Calculated properties

## PbTiO$_{3}$ [R3m]
DFT-PBEsol results
static dielectric constant ε$_{0}$: 214.5
measured: PbTiO3 (perovskite, P4mm): static permittivity = 200 (approximate value)

## CsLiO2Cl [Cm]
DFT-r2SCAN results
density: 2.920 g/cm3
mean nearest-neighbor separation: 2.033 Å
cell length a: 8.799 Å
lattice parameter b: 3.781 Å
cell angle beta (conventional cell): 118.5 deg
avg. NN distance at the Li site (7 neighbors): 2.671 Å

## CuGa$_{3}$As$_{2}$Te$_{2}$ [P$\bar{4}$m2]
DFT-PBEsol results
min. optical phonon freq. at Γ (imag. as negative): 47.76 cm-1

## ordered CaSe$_{0.8}$Te$_{0.2}$ [I4/m]
DFT-HSE06 results
remark: without LO-TO splitting
maximum zone-center phonon frequency (no LO-TO splitting): 231 cm-1

## Cd5SSe2Te2 [I4mm]
DFT-r2SCAN results
cell volume per atom: 25.0 Å3/atom

## Sr2Ga2Al2TeS7 [Cm]
DFT-r2SCAN results
minimum first-shell coordination distance d$_{min}$ of S: 2.266 Å

## CdZn4S3Te2 [R3m]
HISS results
electron band mass: 0.19 m_0

## antiperovskite Ca$_{3}$SnO, +0.75% biaxial strain in the (111) plane
vdW-DF2 results
cell volume per atom: 23.8 Å3/atom
measured: unstrained Ca3SnO (Pm-3m): volume = 22.59 Å³/atom (diffraction)

## K2V2Br5Cl [Amm2]
DFT-r2SCAN results
remark: not the ground state
min. optical phonon freq. at Γ (imag. as negative): -32.43 cm-1

## Ir2NiCoAl4 [Cmmm]
DFT-PBEsol results
K$_{0}$: 213 GPa

## ordered CdSn$_{0.5}$Si$_{0.5}$Sb$_{2}$ [I$\bar{4}$2m]
PBEsol+D3(BJ) results
density of states within about 0.2 eV of the Fermi energy: 0.166 states/eV per atom

## Rh$_{3}$Cd$_{2}$Sb [P$\bar{3}$m1]
DFT-HSE06 results
density of states within about 0.2 eV of the Fermi energy: 0.444 states/eV per atom

## CdAlSiN$_{3}$ [P2$_{1}$]
HSE06+BSE results
refractive index n at 589 nm with electron-hole interaction: 2.287

## Mg2ZnCu3 [R-3m]
SevenNet-0 (machine-learned potential) results
K$_{0}$: 87 GPa

## Sc$_{2}$MnNbO$_{7}$ [Cm]
AM05+U results
largest single-site spin moment (m$_{max}$): 3.782 μB

## ordered Ta$_{2.5}$Nb$_{0.5}$C$_{2}$ [P4/m]
DFT-PBEsol results
E$_{form}$: -0.23 eV per atom

## AlP [P4$_{2}$/mnm]
DFT-HSE06 results
computed VBM–CBM gap: 2.51 eV
measured: AlP (F-43m): band gap = 2.45 eV (300 K, indirect absorption edge)

## ordered Ga$_{0.25}$Al$_{0.75}$P$_{0.5}$Sb$_{0.5}$ [R3m], +1.2% shear strain between [11-20] and [1-100]
DFT-HSE06 results
computed VBM–CBM gap: 0.49 eV

## Mg3PI3 [Pm]
TASK results
remark: doubtful
orientationally averaged effective hole mass (harmonic average): 0.825 m_0

## Rb$_{4}$IBr$_{3}$F$_{4}$ [Amm2]
DFT-r2SCAN results
electron band mass: 1.27 m_0

## SnSiGe3 [C2/m]
DFT (LDA) results
density of states within about 0.4 eV of the Fermi energy: 0.067 states/eV per atom

## TiPtGe [P$\bar{6}$m2]
OFR2 results
computed VBM–CBM gap: 0.00 eV

## A15 Ta$_{3}$Au [Pm$\bar{3}$n], +1% uniaxial strain along [001]
LAK results
density of states within about 0.2 eV of the Fermi energy: 1.234 states/eV per atom

## Ru7Al [Fm-3m]
rMS-RPBEl results
remark: doubtful
density of states within about 0.2 eV of the Fermi energy: 1.134 states/eV per atom

## TaPtCoAl [P4mm]
PET-OMat-S (machine-learned potential) results
E$_{form}$: -0.63 eV per atom

## V$_{2}$MoFe [Fm$\bar{3}$m]
DFT-HSE06 results
min. optical phonon freq. at Γ (imag. as negative): 236.6 cm-1

## NbPd [Pmma]
DFT-PBEsol results
polycrystalline transverse sound velocity: 2.539 km/s
Debye temperature Θ$_{D}$ from the average sound velocity: 339.0 K

## Mg6In2N [Fm-3m]
DFT-PBEsol results
electron-phonon resistivity at 300 K: 14.2 μΩ cm

## MgHg2Zn2Se5 [I-4m2]
DFT-PBEsol results
min. optical phonon freq. at Γ (imag. as negative): 21.94 cm-1

## GeSe2 [P63mc]
DFT-HSE06 results
remark: doubtful
computed VBM–CBM gap: 0.26 eV
measured: GeSe2 (amorphous): optical gap = 2.2 eV (optical absorption)

## AgInGeS4 [I-4, no. 82]
DFT-r2SCAN results
remark: doubtful
orientationally averaged effective hole mass (harmonic average): 1.009 m_0

## BiSnSbTe4 [R3m]
rVV10 results
remark: doubtful: the gap is so narrow that the bands may be inverted
electron band mass: 0.11 m_0